We ran HSE06 hybrid DFT on a sheet of GeCrTe3 and found that its computed width of the largest electronic gap close to E$_{F}$ is 1.145 eV, its computed energy gap between occupied and unoccupied states is 1.145 eV and its max. atomic spin moment m$_{s}$ is 3.451 μB.
We ran PBE+D3(BJ) on Mo$_{2}$S$_{2}$SeTe (P3m1) and found that its computed width of the largest electronic gap close to E$_{F}$ is 0.331 eV and its computed energy gap between occupied and unoccupied states is 0.331 eV.
When SnGe$_{9}$Si$_{2}$ (P3m1) is calculated with PBE0, the computed width of the largest electronic gap close to E$_{F}$ is 0.708 eV and the computed energy gap between occupied and unoccupied states is 0.708 eV.
We ran HSE06@PBE on Se$_{S}$ (site 2 of 5) in Cd$_{2}$HgZn$_{2}$S$_{5}$ (Cm) (1 of 15 replaced) and found that its computed width of the largest electronic gap close to E$_{F}$ is 1.551 eV and its computed energy gap between occupied and unoccupied states is 1.551 eV.
We ran HSE06 hybrid DFT on In substituting for Zn (site 1 of 2) in 4H-ZnS (P63mc) (1 in 16) and found that its computed width of the largest electronic gap close to E$_{F}$ is 2.313 eV and its computed energy gap between occupied and unoccupied states is 0.000 eV. Experimentally, undoped ZnS (4H, P63mc) has a band gap of 3.85 eV.
We ran DFT-LDA on neutral v$_{Ba}$ (site 2 of 2) in Ba$_{3}$ZrSn$_{2}$O$_{9}$ (P$\bar{3}$m1) (periodic cell with 45 atoms) (remark: doubtful: the moment doesn't fit the electron count, so bands are partly filled on this k-mesh) and found that its computed width of the largest electronic gap close to E$_{F}$ is 2.797 eV and its computed energy gap between occupied and unoccupied states is 0.000 eV.
We ran r²SCAN+rVV10 on In substituting for Zn in Zn3Al2S6 (R3) (1 in 9) and found that its computed width of the largest electronic gap close to E$_{F}$ is 2.093 eV and its computed energy gap between occupied and unoccupied states is 0.255 eV.
We ran HSE06@PBE on NaAgTe (P4/nmm) and found that its computed width of the largest electronic gap close to E$_{F}$ is 1.165 eV and its computed energy gap between occupied and unoccupied states is 1.165 eV.
When monoclinic Li$_{2}$ZrO$_{3}$ (C2/c) is calculated with DFT (PBE), the computed width of the largest electronic gap close to E$_{F}$ is 3.920 eV and the computed energy gap between occupied and unoccupied states is 3.920 eV. Measurements on it find a smallest direct gap of 5.5 eV (powder, UV-vis diffuse reflectance).
We ran r2SCAN meta-GGA on Ag$_{Cd}$ in CdGa$_{2}$GeN$_{4}$ (I$\bar{4}$) ((001)-oriented, in-plane biaxial strain of +1.5%, 1 of 4 sites doped) and found that its computed width of the largest electronic gap close to E$_{F}$ is 0.788 eV and its computed energy gap between occupied and unoccupied states is 0.000 eV.
We ran DFT (PBEsol) on neutral v$_{W}$ in a sheet of WSeTe (periodic cell with 36 atoms) (remark: doubtful: the moment doesn't fit the electron count, so bands are partly filled on this k-mesh) and found that its computed width of the largest electronic gap close to E$_{F}$ is 0.518 eV and its computed energy gap between occupied and unoccupied states is 0.000 eV.
When a neutral Cs vacancy in CsNiCl3 (P63/mmc) (30-atom cell) is calculated with DFT (PBEsol), the computed width of the largest electronic gap close to E$_{F}$ is 0.760 eV and the computed energy gap between occupied and unoccupied states is 0.000 eV. As measured, undoped CsNiCl3 (P63/mmc) has an optical gap of 3.51 eV (powder, diffuse reflectance).
When Pb$_{5}$SeTe$_{4}$ (I4/mmm) is calculated with r2SCAN meta-GGA, the computed width of the largest electronic gap close to E$_{F}$ is 0.694 eV and the computed energy gap between occupied and unoccupied states is 0.694 eV.
When Sn$_{3}$GeSi$_{2}$ (P3m1) is calculated with HSE06 hybrid DFT, the computed width of the largest electronic gap close to E$_{F}$ is 0.770 eV and the computed energy gap between occupied and unoccupied states is 0.770 eV.
When Ga$_{2}$AlAs$_{3}$ (Imm2) is calculated with r2SCAN meta-GGA, the computed width of the largest electronic gap close to E$_{F}$ is 1.434 eV and the computed energy gap between occupied and unoccupied states is 1.434 eV.
We ran r2SCAN meta-GGA on ScAl$_{2}$InO$_{6}$ (R3) and found that its computed width of the largest electronic gap close to E$_{F}$ is 4.156 eV and its computed energy gap between occupied and unoccupied states is 4.156 eV.
We ran DFT (PBE) on a neutral Ga vacancy in In3GaP4 (P-4m2) (under +1.6% of biaxial strain in the (001) plane (on the ordered crystal's own axes), 32-atom cell) and found that its computed width of the largest electronic gap close to E$_{F}$ is 0.525 eV and its computed energy gap between occupied and unoccupied states is 0.000 eV. Measurements on In0.75Ga0.25P (P63mc) find a band gap of 1.6 eV (nanostructure, 10 K, photoluminescence assigned to band-to-band emission).
When Br$_{S}$ in cubic CdS (F$\bar{4}$3m) (1 of 16 replaced) is calculated with revPBE, the computed width of the largest electronic gap close to E$_{F}$ is 1.084 eV and the computed energy gap between occupied and unoccupied states is 0.000 eV. In experiments on undoped CdS (sphalerite, F-43m), the band gap is 2.4 eV.
We ran DFT (PBE) on Bi substituting for Sn in SnSi4C5 (P3m1) (1 in 4) and found that its computed width of the largest electronic gap close to E$_{F}$ is 0.256 eV and its computed energy gap between occupied and unoccupied states is 0.000 eV.
When alpha-CaAlF$_{5}$ is calculated with PBE+D3(BJ), the computed width of the largest electronic gap close to E$_{F}$ is 7.172 eV and the computed energy gap between occupied and unoccupied states is 7.172 eV.
We ran HSE06@PBE on WMoS$_{4}$ (P$\bar{6}$m2) and found that its computed width of the largest electronic gap close to E$_{F}$ is 1.336 eV and its computed energy gap between occupied and unoccupied states is 1.336 eV. When WMoS4 (alloy, P63/mmc) is measured, the band gap is 1.4 eV (photoluminescence at ambient conditions).
When La substituting for Ba in Ba2GaTaO6 (Fm-3m) (1 in 8) is calculated with r2SCAN meta-GGA, the computed width of the largest electronic gap close to E$_{F}$ is 4.418 eV and the computed energy gap between occupied and unoccupied states is 0.000 eV.
We ran PBE+D3(BJ) on neutral H$_{i}$ in In$_{4}$P$_{3}$Sb (I$\bar{4}$2m) (periodic cell with 32 atoms) and found that its computed width of the largest electronic gap close to E$_{F}$ is 0.441 eV and its computed energy gap between occupied and unoccupied states is 0.000 eV.
When Hf$_{Nb}$ in ScSi$_{2}$NbO$_{8}$ (I$\bar{4}$m2) (1 of 4 replaced) is calculated with DFT (PBEsol), the computed width of the largest electronic gap close to E$_{F}$ is 2.943 eV and the computed energy gap between occupied and unoccupied states is 0.000 eV.